{"formula": "LiCa3Ni8O16", "sg": "Pm, #6", "xc": "r²SCAN", "enthalpy of formation [eV atom⁻¹]": -1.61}
{"formula": "T′-lanthanum cuprate", "sg": "I4/mmm, #139", "xc": "Boltzmann equation in r2SCAN+U", "remark": "without scattering by spins", "κL,max/κL,min at 300 K from the r²SCAN+U phonon BTE": 1.93, "lowest directional κL at 300 K (r2SCAN+U, phonon BTE) [W/(m K)]": 4.36, "κl,avg (300 K, phonon BTE, r2SCAN+U) [W/(m K)]": 7.06}
{"formula": "MgCu2Ge", "sg": "Cmcm, #63", "xc": "r²SCAN", "ρph(300 K) along the most conductive axis [μΩ-cm]": 7.15, "ρ_max/ρ_min over crystal directions": 3.98, "ρph(77 K) from Ziman's formula with r2SCAN [μΩ-cm]": 1.89, "temperature coefficient of the phonon-limited resistivity at 300 K in r2SCAN [% per K]": 0.357, "r2SCAN Drude scattering time τ at 300 K [fs]": 12.5, "Drude plasma frequency calculated with r2SCAN [eV]": 6.02}
{"formula": "Pd2CuZn2Al", "sg": "P212121", "xc": "r2SCAN, from the optical spectrum", "intraband plasma frequency [eV]": 4.04}
{"formula": "hexagonal nickel(II) sulfide", "case": "start: r²SCAN", "xc": "G₀W₀@r2SCAN", "r2SCAN+G0W0 band gap [eV]": 1.23, "minimum spin-conserving direct band gap (r2SCAN+G0W0) [eV]": 1.46, "splitting between majority- and minority-spin conduction band minima in r²SCAN-based G0W0 [eV]": 0.00, "valence band edge spin splitting (G0W0 on r2SCAN) [eV]": 0.00, "experiment": "band gap = 0.15 eV (hexagonal NiAs-type, low-temperature phase, single crystal, optical reflectivity)"}
{"formula": "Ni5O4S", "sg": "P6_3/mmc, #194", "xc": "r²SCAN", "elastic shear modulus [GPa]": 85, "Young modulus [GPa]": 221}
{"formula": "ScAlO3", "sg": "C2/m", "xc": "HSE", "integrated molar absorption coefficient of the strongest IR line at the HSE06 level [km/mol per formula unit]": 609, "summed intensity of all IR-active modes per unit volume with the HSE06 hybrid functional [km/mol per Å³]": 78.68, "relative contribution of the most intense peak to the total infrared intensity at the HSE06 level [%]": 14, "highest zone-centre vibrational wavenumber from HSE06, excluding the LO shift [cm-1]": 794}
{"formula": "Nb2O3F3", "sg": "R-3m, #166", "xc": "r²SCAN", "root mean square Fermi velocity [10⁵ m/s]": 4.69}
{"formula": "GeSi2", "sg": "R-3, #148", "case": "temperature: 600, bands: hse06, doping: 21", "xc": "Boltzmann transport at a constant relaxation time (r2SCAN's bands fitted to HSE06's, with spin-orbit coupling)", "CRTA Seebeck coefficient α at a p-type doping level of 10²¹ cm⁻³ and 600 K [μV K⁻¹]": 41, "hole conductivity effective mass at p = 10²¹ cm⁻³ and 600 K [m0]": 0.71, "complexity factor Nv*K* for p-type doping of 10²¹ carriers/cm³ at 600 K": 1.0, "(S²σ)_max for hole doping (CRTA, τ = 10 fs, T = 600 K) [μW/(cm K²)]": 17.6, "maximum p-type power factor along the best axis at 600 K (τ = 10 fs) [μW/(cm K²)]": 30.1, "peak σS² along the most favourable axis relative to σS² along the least favourable axis at equal p-type doping (600 K)": 2.7}
{"formula": "Tc7C", "sg": "R-3, #148", "case": "spin-orbit: if heavy", "xc": "isotropic Eliashberg theory in r2SCAN", "isotropic Eliashberg Tc [K]": 21.7}
{"formula": "Na2ZnI4", "sg": "Pnma", "xc": "r2SCAN+rVV10", "elastic shear modulus [GPa]": 6, "Young modulus [GPa]": 17}
{"formula": "FeAlBP3O12", "sg": "P-3, #147", "xc": "PBE0", "calculated minimum direct energy gap [eV]": 5.03, "crystallographic density Dx [g/cm3]": 3.10, "energy relative to competing phases [meV atom⁻¹]": 22}
{"formula": "Cu3WO6", "sg": "Pa-3, #205", "xc": "HSE", "total magnetic moment per atom [μB per atom]": 0.00}
{"formula": "MgBe4Se5", "sg": "P21", "case": "(10-2) surface", "xc": "r2SCAN+rVV10", "surface energy γ [J m-2]": 0.59}
{"formula": "CaPb4Se5", "sg": "I4/m", "xc": "r2SCAN+rVV10", "total magnetic moment per atom [μB per atom]": 0.00}
{"formula": "Os2GaGe2", "sg": "P-4c2", "xc": "r²SCAN", "remark": "the magnetic order is undecided", "site magnetic moment (max.) [Bohr magnetons]": 0.20, "μ0M [T]": 0.07, "magnitude of the spin polarisation of the Fermi-level density of states [%]": 13, "ferromagnetic stabilization energy relative to the lowest competing magnetic order [meV per magnetic atom]": 1}